Simulation summary

1. F6GeSr in R-3m, no. 166: PET-MAD-S 1.6 (machine-learned potential) cell volume per atom 12.4 Å3/atom
2. Co2Ni2RuSi10 in R3m, no. 160: r2SCAN cell volume per atom 13.1 Å3/atom
3. AgNbO3 in C2/m: r2SCAN cell volume per atom 13.3 Å3/atom [experiment: AgNbO3 (Pbcm): volume = 12.15 Å³/atom (292 K, diffraction)]
4. Mo2NiCuAl6 in Amm2: PET-OMat-S (machine-learned potential) cell volume per atom 14.3 Å3/atom